mercury antimonide (Hg$_2$Sb$_3$) (P$\bar{3}$1m, #162)
functional: r2SCAN+rVV10
formation enthalpy: 0.10 eV atom⁻¹

C14 NbMn$_2$, spin polarization neglected
functional: r²SCAN
modulus of rigidity: 64.2 GPa
E-modulus: 178 GPa

strontium bismuth selenide (Sr$_3$Bi$_2$Se$_6$) (Cmcm, #63)
functional: HSE06+D3
computed direct band gap: 2.32 eV
bandgap calculated with spin–orbit coupling (SOC): 1.42 eV
crystallographic density D$_x$: 6.14 g/cm^3
decomposition energy (negative if stable): 51 meV per atom

platinum boride (Pt$_{32}$B) (P$\bar{4}$3m, #215), spin polarization neglected
functional: r²SCAN
formation enthalpy: 0.02 eV atom⁻¹

NaVTeO$_6$ (P$\bar{3}$1c, #163)
functional: r²SCAN
average volume per atom: 12.7 Å³/atom

NaGdF$_4$ (sodium gadolinium tetrafluoride) (P1, #1)
functional: r²SCAN
remark: the magnetic order is undecided
maximum local magnetic moment: 6.89 μ_B
magnetisation μ$_{0M}$: 1.09 T
energy by which FM order is favored over the best competing order: 0.0 meV per magnetic atom

barium silver sulfide (BaAg$_2$S$_2$) (P$\bar{3}$m1, #164), spin polarization neglected
functional: r2SCAN+rVV10
average volume per atom: 23.6 Å³/atom
experiment: BaAg2S2 (P-3m1): volume = 23.97 Å³/atom (diffraction)

zinc aluminum sulfide (Zn$_5$Al$_2$S$_8$) (I$\bar{4}$m2, #119), element: S
functional: r2SCAN, with a core hole
site-averaged sulfur 2p3/2 XPS binding energy calculated with a core hole: 161.01 eV
span of 2p3/2 XPS binding energies over all sulfur sites: 0.65 eV